DFT results

| crystal | space group | method | V/N [Å³/atom] | observed |
|---|---|---|---|---|
| LuYO2(O2) | Cm | r2SCAN | 12.6 | - |
| CrSnSbO6 | P42nm | r2SCAN+U | 11.2 | - |
| Al2GeTe | I-42d | r2SCAN | 26.7 | - |
| PbMn2O6 | P-31m | r2SCAN | 10.7 | - |
| K2Cr3Te6 | C2/m | r2SCAN+rVV10 | 30.5 | - |
| BeB2C2 | Pmmn | HSE06 | 7.7 | - |
| Ni3Sn4 | C2/m | PBEsol | 17.5 | volume = 17.86 Å³/atom (diffraction) |
| Sr2Ni5Zn5 | Pmmm | r2SCAN | 15.8 | - |
| Sc6AsS3 | P21/m | r2SCAN | 19.7 | - |
| rock salt indium phosphide | Fm-3m | r2SCAN | 20.7 | InP (F-43m): volume = 25.03 Å³/atom (diffraction) |
| Al8BC5 | Cm | r2SCAN+rVV10 | 11.8 | - |
| full-Heusler Ni2HfSn | Fm-3m | r2SCAN | 15.1 | volume = 15.19 Å³/atom (diffraction) |
| SrAlSi | P-6m2 | PBEsol | 24.1 | - |
| FePt4 | I4/m | r2SCAN | 14.8 | - |
| CaZnF4 | I41/a | PBE0 | 13.0 | volume = 13.00 Å³/atom (diffraction) |
| Ba3Fe2O6 | R-3 | r2SCAN | 18.3 | - |
| Heusler Au2ZrIn | Fm-3m | r2SCAN | 19.4 | volume = 19.05 Å³/atom (diffraction) |
| YZr3N4 | Pm-3m | r2SCAN | 12.6 | - |
| Sc4SbS3 | P63/mmc | r2SCAN | 19.4 | - |
| Sr2Ga2O5 | Pbca | r2SCANh | 14.2 | - |
| Hf2GaSb3 | P-4m2 | r2SCAN | 22.1 | - |
| Na2VS2F | P-3m1 | r2SCAN+rVV10 | 15.9 | - |
| Bi3TaO7 | P-1 | r2SCAN+rVV10 | 15.1 | - |
| YWN2 | P-1 | r2SCAN | 11.8 | - |
| Sr2SnBi2 | Immm | r2SCAN+rVV10 | 34.2 | - |
| ThGeO4 | I41/amd | r2SCAN+rVV10 | 14.3 | volume = 14.24 Å³/atom (diffraction) |
| Li2ZnSnTe4 | I-42m | HSE06 | 31.2 | - |
| Al10Si2O19 | Pm | r2SCAN+rVV10 | 11.1 | - |
| Ga (gallium) | Fm-3m | PBEsol | 17.7 | Ga (Cmcm): volume = 18.68 Å³/atom (257 K, diffraction) |
| Ba3P6O6N8 | P-3 | HSE06 | 13.2 | volume = 13.03 Å³/atom (297 K, diffraction) |
| Cd3Nb6O11 | P-3m1 | r2SCAN+rVV10 | 12.8 | - |
| D022 niobium trialuminide | - | r2SCAN+rVV10 | 15.7 | - |